Calculated properties

We ran DFT-r2SCAN on Ta4NbV3Fe4 (P2/m, no. 10) and found that its energy of formation is 0.0 eV per atom.
When HfRu5Al4 (P4/mmm, no. 123) (P = 5 GPa) is calculated with DFT-r2SCAN, the volume is 14 Å³ per atom.
We ran TASK on BaZrF6 (Fm-3m) and found that its onset of strong absorption (10 per μm) is 9.171 eV, its reflectance at 589 nm is 1.864 %, its refractive index at 589 nm is 1.316, its extinction coefficient at 589 nm is 0.000, its refractive index at 193 nm is 1.390 and its extinction coefficient at 193 nm is 0.000.
We ran MACE-MPA-0 (machine-learned potential) on BaLuCuCoO5 (P4mm) and found that its volume is 13 Å³ per atom.
When a sheet of InSe (+1.6% uniaxial strain along a shortest lattice vector) is calculated with PBE0@PBE, the calculated band gap is 2.7 eV.
When C20H20F6O4PS12 (P-1, no. 2) (P = 3 GPa) is calculated with r²SCAN+D3(BJ), the volume is 10 Å³ per atom. When C20H20F6O4PS12 (P-1) at ambient pressure is measured, the volume is 12.20 Å³/atom (293 K, diffraction).
When MgPb2ZnTe4 (R3m, no. 160) is calculated with DFT-PBEsol, the volume is 37 Å³ per atom.
When HfMo4N4 (I4/m) is calculated with DFT (LDA), the density of states within about 0.2 eV of the Fermi level is 0.469 states/eV per atom.
We ran DFT-PBEsol on MnFe8Co3Pt4 (P4mm, no. 99) and found that its net moment is 1.8 μB per atom.
We ran DFT-HSE06 on ScGaB2O6 (R-3) and found that its energy of formation is -2.7 eV per atom.
When tantalum digermanide (P4/nmm, no. 129) is calculated with DFT-PBEsol, the energy of formation is -0.2 eV per atom.
When barium cobalt niobate (P-3m1, no. 164) ([0001]–[11-20] shear strain: +4.5%) is calculated with PBEsol+DMFT, the largest lasting moment of a d shell in the paramagnet is 2.836 μB and the largest instantaneous moment of a d shell is 2.873 μB.
When MgZn2SSe2 (P3m1) is calculated with BEEF-vdW, the energy of formation is -0.7 eV per atom.
When VNi3Se4 (Ima2) is calculated with DFT-PBEsol, the calculated band gap is 0.0 eV.
We ran BEEF-vdW on Ba6Ni5O15 (R32, no. 155) (P = 9 GPa) and found that its largest spin moment on one atom is 1.479 μB.
When LiNbPt2 (P4/mmm) is calculated with DFT (LDA), the energy of formation is -0.6 eV per atom.
When Tl2CdPbS4 (I-42m, no. 121) is calculated with MACE-MPA-0 (machine-learned potential), the energy of formation is -0.3 eV per atom.
When CsKLaBiTe4 (P2/m, no. 10) is calculated with DFT-PBEsol, the hole mass (harmonic mean over directions) is 0.512 m_e.
We ran PET-OMat-S (machine-learned potential) on MnRu2In3 (P4/mmm, no. 123) and found that its lowest optical phonon at the zone centre (negative if imaginary) is 72.90 cm⁻¹.
We ran rMS-RPBEl on SnPbAs2 (R3m, no. 160) ([11-20]–[1-100] shear strain: +2.4%) and found that its calculated band gap is 0.0 eV.
We ran DFT-PBEsol on CsY2TlTe4 (P-6m2, no. 187) and found that its energy of formation is -1.2 eV per atom.
We ran DFT-r2SCAN on Ag8In3Sn (R3m, no. 160) (+1% uniaxial strain parallel to [0001]) and found that its volume is 20 Å³ per atom.
We ran DFT (LDA) on KNiO6I (P312, no. 149) (+2.4% uniaxial strain parallel to [0001]) and found that its volume is 14 Å³ per atom.
When ReAu3Cu (C2/c) (-2% biaxial strain in the (100) plane) is calculated with HSE12s, the net moment is 0.5 μB per atom.
We ran DFT-r2SCAN on Ni2AgCu2Al5 (C2/m, no. 12) and found that its volume is 14 Å³ per atom.
When Na2YScTe4 (P2/m, no. 10) is calculated with PET-OMat-S (machine-learned potential), the shear modulus (Hill average) is 17.60 GPa, the Young's modulus (Hill average) is 44.37 GPa, the Poisson's ratio (Hill average) is 0.260, the longitudinal speed of sound in a polycrystal is 3.418 km/s, the transverse speed of sound in a polycrystal is 1.945 km/s and the elastic Debye temperature is 205.4 K.
When SiSn (P-3m1, no. 164) (+2% uniaxial strain parallel to [11-20]) is calculated with evGW@r²SCAN (remark: doubtful), the calculated band gap is 0.6 eV.
When KLiCdO2 (C2/m) is calculated with r²SCAN+rVV10, the mean electron mass is 0.40 electron masses.
When Mg2Mn2S3Te (Cm) (spins up-up-down) is calculated with MS1, the net moment is 0.4 μB per atom.
When Co3AgAl4 (P3m1, no. 156) (in the Co3CuAl4 lattice) is calculated with PBEsol+DMFT, the largest lasting moment of a d shell in the paramagnet is 0.590 μB, the largest instantaneous moment of a d shell is 1.524 μB and the mass enhancement of the quasiparticles is 1.806.
We ran DFT-PBEsol on HfZrO2Se2 (Pmm2, no. 25) (P = 10 GPa) (remark: without LO-TO splitting) and found that its top optical phonon is 581 cm⁻¹.
We ran PET-OMat-S (machine-learned potential) on Y2Rh5P2 (P4/mmm, no. 123) and found that its elastic constant C44 is 88.81 GPa, its Poisson's ratio (Hill average) is 0.261, its longitudinal speed of sound in a polycrystal is 5.398 km/s, its transverse speed of sound in a polycrystal is 3.070 km/s and its elastic Debye temperature is 400.6 K.